Computed values

| compound | space group | method | volume [Å³ per atom] | observed |
|---|---|---|---|---|
| CsZrI2F5 | P2/m, no. 10 | r2SCAN+rVV10 | 26.5 | - |
| NbCrP | Pnma, no. 62 | r2SCAN | 13.6 | - |
| CuIn5S8 thiospinel | - | r2SCAN | 22.1 | - |
| SrRhP | P63/mmc, no. 194 | r2SCAN | 21.4 | - |
| Y2ScRuC4 | Immm, no. 71 | r2SCAN | 13.2 | - |
| BaIr2BP | P4/nmm | r2SCAN | 18.7 | - |
| Tl2SrO2 | P-3m1 | HSE06 | 21.8 | - |
| SrAs2O6 | P-31m, no. 162 | r2SCAN | 12.5 | - |
| B2 ScIr | - | r2SCAN | 16.6 | volume = 16.48 Å³/atom (diffraction) |
| Nb2Si | I4/mcm, no. 140 | r2SCAN | 16.3 | - |
| BaAuSb | P63/mmc | r2SCAN | 31.3 | volume = 30.26 Å³/atom (293 K, diffraction) |
| ordered K0.5Na0.5AgCl2 | P4/mmm, no. 123 | r2SCAN | 23.7 | - |
| TlAgSb2Te4 | R-3m | r2SCAN | 31.2 | - |
| Zr2MoTc3 | P63/mmc | r2SCAN | 17.3 | - |
| Cr2Be3B | P63/mmc, no. 194 | PBEsol | 8.0 | - |
| CsIO3 | R3m, no. 160 | HSE06 | 21.4 | volume = 20.37 Å³/atom (296 K, diffraction) |
| ThPt | Cmcm, no. 63 | PBEsol | 23.9 | - |
| C3H | P63/mcm | r2SCAN | 5.8 | - |
| Be7NbO9F | C2, no. 5 | r2SCAN | 8.1 | - |
| TaTc2Ga | Fm-3m, no. 225 | PBEsol | 14.8 | - |
| LiTc2Rh3 | P-6m2 | r2SCAN | 13.8 | - |
| Gd2SnSe2I4 | P-3m1, no. 164 | r2SCAN+rVV10 | 36.7 | - |
| HP3-SiS2 | - | r2SCAN | 22.3 | volume = 21.34 Å³/atom (diffraction) |
| Cu5Zn4Ga | P4/nmm | r2SCAN | 12.6 | - |